Calculated properties

compound & symmetry & case & measured & functional & result \\
\hline
rhombohedral Ta₂Al₄C₅ & R3̄m, No. 166 & Pᵢ center & - & r²SCAN & binding energy of a single interstitial P atom -2.68 eV; excess volume of the cell with one added P atom over the pristine cell 10.1 Å^3; net spin moment change of the simulation cell after inserting one phosphorus atom 0.00 μB \\
tetragonal MgBeSn₂As₄ & I4̄, No. 82 & - & - & r2SCAN+rVV10 & mass density 4.82 g/cc; E_hull (compound itself excluded from the hull) 23 meV atom⁻¹; crystal binding energy relative to isolated atoms 3.41 eV atom⁻¹ \\
orthorhombic Mg₂CdSeS₂ & Cmc2₁, No. 36 & Agᵢ center & - & r2SCAN+rVV10, against HSE06's band edges & donor ionisation energy (EC − ED) 0.47 eV; energy separation between the deepest defect level and the nearest band edge 0.47 eV \\
cubic ordered Mg₀.₂₅Cd₀.₇₅Te & P4̄3m, No. 215 & Bi_Te center & - & the study of a defect (r2SCAN+rVV10, against HSE06's band edges, with one trapped carrier's self-interaction removed) & defect formation energy at mid-gap under the most favorable growth conditions 1.11 eV \\
rhombohedral Ga₃O₃(PO₄) & R3m, No. 160 & - & - & HSE & HSE06 Fermi surface complexity factor for electrons 1; HSE06 conduction-band effective mass in the light-mass direction 0.35 mₑ; largest principal electron effective mass (HSE06) 0.38 mₑ; assured HSE06 conduction-band complexity factor 1; assured electron density-of-states effective mass (HSE06) 0.36 mₑ; smallest HSE06 direct gap between the first and second conduction bands near the band edge (up to 5 eV) 4.11 eV \\
hexagonal Gd₅Pb₃ & P6₃/mcm, No. 193 & - & - & r2SCAN+rVV10 & elongation of the equilibrium crystal habit 1; ECS flatness 1.16; proportion of the equilibrium particle surface occupied by the dominant facet type 39 %; mean specific surface energy of the Wulff polyhedron 1.154 J m⁻²; formation energy of a 5 nm nanoparticle -0.446 eV atom⁻¹; equilibrium crystal shape (ECS) sphericity Ψ 0.97 \\
trigonal cadmium diarsenide & P3̄m1, No. 164 & - & CdAs2 (I4122): formation enthalpy = -4.2 kcal/mol (298 K) & r2SCAN+rVV10 & enthalpy of formation 0.08 eV atom⁻¹ \\
monazite-type thorium silicate & - & - & volume = 12.34 Å³/atom (100 K, diffraction) & r2SCAN+rVV10 & average volume per atom 12.3 Å3/atom \\
tetragonal RbCuTe₂ & P4/nmm, No. 129 & - & - & r2SCAN+rVV10 & mass density 5.47 g/cc; E_hull (compound itself excluded from the hull) 21 meV atom⁻¹; crystal binding energy relative to isolated atoms 3.06 eV atom⁻¹; DOS at the Fermi level 0.38 per eV per atom \\
Sc15W16SbN48 & P1 & no spin & - & r2SCANh & enthalpy of formation -1.01 eV atom⁻¹ \\
(1 1 0)-oriented fcc yttrium surface & Fm3̄m, No. 225 & - & - & r²SCAN & surface energy γ 1.10 J m⁻² \\
tetragonal ordered Cd₀.₇₅Zn₀.₂₅S & I4̄2m, No. 121 & - & - & HSE & calculated VBM–CBM gap 2.30 eV \\